Within HSE06@PBE, an isolated sheet of trigonal MoSeTe (P-3m1) (4-layer stack) is found to have a calculated minimum direct band gap of 1.865 eV.
Within PBEsol, the (100) surface of ZrO2 (P42/nmc) (9.0 Å film) is found to have a calculated minimum direct band gap of 3.033 eV. When ZrO2 (tetragonal, P42/nmc) is measured, the smallest direct gap is 5.87 eV (film, nanostructure, 5 nm layers in Al2O3 nanolaminate, Al2O3 absorption subtracted, optical transmission and reflection).
Within PBE0@PBE, the (11-20) surface of trigonal Mg3SSe2 (P3m1) (slab thickness = 6.2 Å) is found to have a calculated minimum direct band gap of 4.421 eV.
Within PBE+D3(BJ), the (0001) surface of beta-trisilicon tetranitride (slab thickness = 5.8 Å) is found to have a calculated minimum direct band gap of 2.626 eV. As measured, bulk Si3N4 (c (cubic), Fd-3m) has a band gap of 4.8 eV.
The (010) surface of monoclinic ZrHfSe4 (P21/m) (slab thickness = 7.9 Å) was studied in HSE06@PBE, where its calculated minimum direct band gap equals 1.789 eV.
A (10-10)-oriented film of zinc telluride (approximately 11 Å thick) was studied in PBE+D3, where its calculated minimum direct band gap equals 1.907 eV.
Within HSE06@PBE, the (11-20) surface of Ca2SeTe (R3m) (9.5 Å film) is found to have a calculated minimum direct band gap of 3.236 eV.
monoclinic TiHfS4 (P2/m) was studied in PBE (remark: doubtful: the gap is so narrow that the bands may be crossed or inverted), where its calculated minimum direct band gap equals 0.307 eV.
The (11-20) surface of trigonal ZnCdSe2 (P3m1) (slab thickness = 4.1 Å) was studied in HSE06@PBE, where its calculated minimum direct band gap equals 3.305 eV. In the lab, bulk ZnCdSe2 (alloy, F-43m) shows a band gap of 2.1 eV (experimental value quoted from Adachi's 2009 compilation).
The (001) surface of B1 silver(I) chloride (slab thickness = 11.2 Å) was studied in PBEsol, where its calculated minimum direct band gap equals 2.032 eV. Experiment gives bulk AgCl (Fm-3m) a smallest direct gap of 5.1 eV (roughly, at an unstated temperature, from the absorption edge).
The (110) surface of tetragonal Pb4TeSSe2 (P4mm) (slab thickness = 6.1 Å) was studied in HSE06, where its calculated minimum direct band gap equals 1.625 eV.
The (100) surface of GaAl4P5 (Imm2) (7.7 Å film) was studied in revPBE+D3(BJ), where its calculated minimum direct band gap equals 1.458 eV.
Within HSE06@PBE, the (11-20) surface of trigonal AlInPAs (P3m1) (slab thickness = 6.2 Å) is found to have a calculated minimum direct band gap of 1.611 eV.
The (11-20) surface of trigonal Cd2MgSeTe2 (P3m1) (slab thickness = 9.1 Å) was studied in LDA, where its calculated minimum direct band gap equals 1.540 eV.
Within PBE0@PBE, SnSiO4 (P-421m) is found to have a calculated minimum direct band gap of 4.749 eV.
Within GLLB-SC, monoclinic ZrHf2Se6 (C2/m) is found to have a calculated minimum direct band gap of 1.038 eV.
The (11-20) surface of rhombohedral Si2CGe (R3m) (slab thickness = 3.5 Å) was studied in WC, where its calculated minimum direct band gap equals 0.952 eV.
Within HSE06@PBE, the (001) surface of SiGe (C2/c) (11.1 Å film, hydrogen-capped) is found to have a calculated minimum direct band gap of 1.752 eV.
Within PBEsol, thortveitite-type magnesium diarsenate is found to have a calculated minimum direct band gap of 3.118 eV.
The (010) surface of orthorhombic CsPbBr3 (Pnma) (6.8 Å film) was studied in HSE06, where its calculated minimum direct band gap equals 4.377 eV.
The (10-10) surface of Ge3Si (P63mc) (10.3 Å film, hydrogen-capped) was studied in PBE, where its calculated minimum direct band gap equals 0.804 eV.
Within HSE06@PBE, the (001) surface of tetragonal GeSiO4 (P-421m) (slab thickness = 16.7 Å) is found to have a calculated minimum direct band gap of 2.866 eV.
Within HSE06@PBE, an isolated sheet of monoclinic Sb6SSe4Te4 (Cm) (2-layer stack) is found to have a calculated minimum direct band gap of 0.723 eV.
orthorhombic Zn2CdS2Se (Imm2) was studied in revPBE, where its calculated minimum direct band gap equals 1.454 eV.
In3GaTeSe3 (Cm) was studied in HSE06@PBE, where its calculated minimum direct band gap equals 0.878 eV.
An isolated sheet of tetragonal SnPbO2 (P4/nmm) (2-layer stack) was studied in PBE+D3(BJ), where its calculated minimum direct band gap equals 1.751 eV.
Within PBEsol, rock-salt LiCl (Fm-3m) is found to have a calculated minimum direct band gap of 6.350 eV. In experiments on it, the band gap is 9.4 eV (rock salt, mostly low-temperature values).
Within PBE0@PBE, the (11-20) surface of trigonal Ga2PAs (P3m1) (slab thickness = 5.9 Å) is found to have a calculated minimum direct band gap of 2.813 eV. In experiments on GaP0.5As0.5 (alloy, F-43m), the smallest direct gap is 2.04 eV (polycrystal, 1e+17 carriers per cm³, 300 K, electroreflectance).
Within HSE06@PBE, the (010) surface of orthorhombic GeSi3 (Pmc21) (6.7 Å film with H-terminated surfaces) is found to have a calculated minimum direct band gap of 1.743 eV.
monoclinic Bi4PO4Cl (C2/m) was studied in HSE06@PBE, where its calculated minimum direct band gap equals 0.873 eV.
Within WC, the (010) surface of Ge2N2O (Cmc21) (11.7 Å film) is found to have a calculated minimum direct band gap of 1.766 eV.
Within rev-vdW-DF2, orthorhombic SnGeS2 (Pmc21) is found to have a calculated minimum direct band gap of 1.214 eV.